Simulation summary

InSeBr in P3m1 was studied in MS2 (remark: doubtful), where its directionally averaged hole effective mass (harmonic mean) equals 0.510 m_0.
Hf2Co3Ni4 in C2/m (-2.4% biaxial strain in the (010) plane) was studied in DFT (r2SCAN), where its V/N equals 12.2 Å³ per atom.
ScRuCuSn in F-43m was studied in TASK, where its near-Fermi-level density of states (DOS, window half-width ≈ 0.2 eV) equals 0.611 states/eV per atom and its Fermi velocity averaged over the Fermi surface equals 4.811 10⁵ m/s.
Within DFT (r2SCAN), Cd2BiPS6 in Cmc2_1 is found to have a calculated smallest direct gap of 1.404 eV.
ordered Cd0.2Zn0.8O in Immm (+1.5% strain applied along the [010] axis) was studied in DFT (LDA), where its total energy per atom referenced to zero strain equals 1.376 meV/atom and its uniaxial tensile stress (negative in compression) equals 2.870 GPa.
As measured, Zr5Al3 (I4/mcm) has a formation enthalpy of -384 kJ/mol (Knudsen effusion). Within SCAN, Zr5Al3 in I4/mcm (remark: doubtful: it includes the strain energy of another functional's geometry) is found to have a formation energy from the elements of -0.41 eV per atom.
Cu3AgPb2Te6 in P1 was studied in hybrid DFT (HSE06), where its V/N equals 31.0 Å³ per atom.
SnVMoS6 in P3m1 (under 2 GPa) was studied in r²SCAN+rVV10, where its near-Fermi-level density of states (DOS, window half-width ≈ 0.2 eV) equals 0.282 states/eV per atom, its spin polarization around the Fermi energy equals 53.06 % and its maximum site-projected spin moment equals 1.275 Bohr magnetons.
Within vdW-DF-cx, SnSe2 in R-3m (+3% uniaxial strain along [11-20], other dimensions held) is found to have a near-Fermi-level density of states (DOS, window half-width ≈ 0.2 eV) of 0.125 states/eV per atom, a total energy per atom referenced to zero strain of 7.008 meV/atom and a uniaxial tensile stress (negative in compression) of 2.606 GPa.
Within MVS, BaSc2FeO6 in R-3 is found to have a magnetic moment per atom of 0.40 Bohr magnetons per atom.
In the lab, HfSiO4 (hafnon (zircon structure), I41/amd) shows a formation enthalpy of -2050.6 kJ/mol, or -3.5422 eV/atom (298 K, drop solution calorimetry). HfSiO4 in Cmmm was studied in MACE-MPA-0 (machine-learned potential), where its formation energy from the elements equals -3.10 eV per atom.
BaSrRhGe in R3m (-1% (0001) biaxial strain) was studied in PET-OMat-S (machine-learned potential), where its total energy per atom referenced to zero strain equals 1.615 meV/atom and its mean biaxial stress (tension positive) equals -0.705 GPa.